Simulation summary

[PBE] cubic gallium antimonide, +1% uniaxial strain along [110]: energy relative to the unstrained structure = 0.568 meV/atom, uniaxial stress σ (positive in tension) = 0.704 GPa
[rev-vdW-DF2] β-Sn in I41/amd: V/N = 30 Å³ per atom [lab value: volume 27.06 Å³/atom (298 K, diffraction)]
[r²SCAN] PdAg in Pm: electronic DOS in a window of about ±0.2 eV centered on the Fermi energy = 0.469 states/eV per atom
[PBE] cubic zinc telluride, -0.75% biaxial strain in the (001) plane (remark: doubtful): static εr = 12 [lab value: unstrained ZnTe (F-43m): static permittivity 10.1 (300 K)]
[PET-OMAD-S (machine-learned potential)] Ga3AlO6 in Cm, +2.25% shear strain between [100] and [010]: energy relative to the unstrained structure = 1.624 meV/atom, shear stress component = 2.248 GPa
[PET-MAD-S 1.6 (machine-learned potential)] HfPN3 in Amm2, No. 38 (remark: without LO-TO splitting): maximum zone-center phonon frequency (no LO-TO splitting) = 1094 cm-1
[BLYP] tungsten(VI) oxide (WO3) in Pm-3m, No. 221: isotropic aggregate VS = 4.216 km s⁻¹, θD^el = 575.4 K [lab value: WO3 (phase not stated): Debye temperature 380 K (1 to 55 K, calorimetric, heat capacity)]
[MACE-MPA-0 (machine-learned potential)] Sn2ScNaO6 in C2/m, No. 12: compression modulus = 58 GPa
[PBEsol] GaS, sheet: ionization potential (IP) = 6.0 eV
[PBE+D3(BJ)] ScB5N6 in Amm2, No. 38, on the lattice of AlB5N6: calculated E_gap = 0.8 eV
[PBE0] Ge2BiSbTe5 in P1, No. 1, P1 order with 56% unlike pairs: calculated E_gap = 1.1 eV
[r²SCAN] NbTiCN in P4/mmm, No. 123: density = 6.636 g/cm3, mean distance to the closest neighbouring atom = 2.182 Å, lattice constant a = 3.086 Å, cell parameter along the c axis = 4.381 Å, average distance from the Ti site to its 6 nearest neighbors = 2.185 Å